DFT results

r2SCAN+rVV10 run on Mg2SnS4 (I-4) finished: atomic volume = 24.2 Å^3/atom
r2SCAN+U run on KTiF3 (R-3m) finished: atomic volume = 15.0 Å^3/atom
r2SCANh run on LaBN2 (R-3c) finished: atomic volume = 13.0 Å^3/atom; vs experimental value: LaBN2 (P-1): volume 12.64 Å³/atom (diffraction)
DFT (r2SCAN) run on SrAu2F8 (I422) finished: atomic volume = 16.5 Å^3/atom
hybrid DFT (HSE06) run on Li2Fe3RuO8 (Cc) finished: atomic volume = 10.2 Å^3/atom
r2SCAN+rVV10 run on Cs2Nb3O5F7 (C2/c) finished: atomic volume = 17.0 Å^3/atom
r2SCAN+rVV10 run on Mg2Mn2P2O (I4/mmm) finished: atomic volume = 15.3 Å^3/atom
DFT (r2SCAN) run on YRhTe (Pnma) finished: atomic volume = 21.4 Å^3/atom
DFT (r2SCAN) run on Y2ScAl3 (P6_3/mmc), without spin polarization finished: atomic volume = 22.2 Å^3/atom
r2SCAN+U run on KNiO2 (Ima2) finished: atomic volume = 15.2 Å^3/atom
r2SCAN+D4 run on S2O2Cl5 (P1) finished: atomic volume = 25.4 Å^3/atom
DFT (r2SCAN) run on LiCo2H2 (P-3m1) finished: atomic volume = 7.7 Å^3/atom